Tl2SnAs2S6 (P-3): theory against experiment

Density: calculated: DFT (PBE) 4.858 g/cm³; rev-vdW-DF2 5.12 g/cm³; DFT (PBEsol) 5.276 g/cm³; r2SCAN+rVV10 5.22 g/cm³; DFT (r2SCAN) 5.063 g/cm³ | lab: 5.24 g/cm³ (erniggliite, X-ray density)
Lattice constant c: calculated: DFT (PBEsol) 7.143 Å; DFT (r2SCAN) 7.295 Å; DFT (PBE) 7.496 Å | lab: 7.164 Å; 7.187 Å (single crystal, 293 K, single-crystal X-ray diffraction)
Band gap: calculated: DFT-LDA 0.86 eV; HSE06@PBE 1.67 eV; DFT (PBE) 0.98 eV; GLLB-SC 1.99 eV; PW91 0.97 eV; optB88-vdW 0.79 eV; r2SCAN+rVV10 1.25 eV; GW (G0W0 from PBE) 1.68 eV; rev-vdW-DF2 0.89 eV; HSE06 with spin-orbit coupling 1.64 eV; DFT (r2SCAN) 1.25 eV; DFT (PBEsol) 0.91 eV; hybrid DFT (HSE06) 1.67 eV | lab: 1.68 eV (optical gap, at an unstated temperature, by diffuse reflectance)
Lattice constant a: calculated: DFT (r2SCAN) 6.715 Å; DFT (PBE) 6.765 Å; DFT (PBEsol) 6.652 Å | lab: 6.706 Å (single crystal, 293 K, single-crystal X-ray diffraction); 6.68 Å (diffraction)
Volume: calculated: PW91 26.78 Å³/atom; DFT (PBE) 27.02 Å³/atom; rev-vdW-DF2 25.66 Å³/atom; optB88-vdW 26.76 Å³/atom; r2SCAN+rVV10 25.16 Å³/atom; PET-OMAD-S (machine-learned potential) 24.92 Å³/atom; MACE-MPA-0 (machine-learned potential) 27.24 Å³/atom; DFT-LDA 23.76 Å³/atom; PET-MAD-S 1.6 (machine-learned potential) 26.07 Å³/atom; DFT (r2SCAN) 25.93 Å³/atom; SevenNet-0 (machine-learned potential) 27.03 Å³/atom; DFT (PBEsol) 24.88 Å³/atom | lab: 25.17 Å³/atom (diffraction)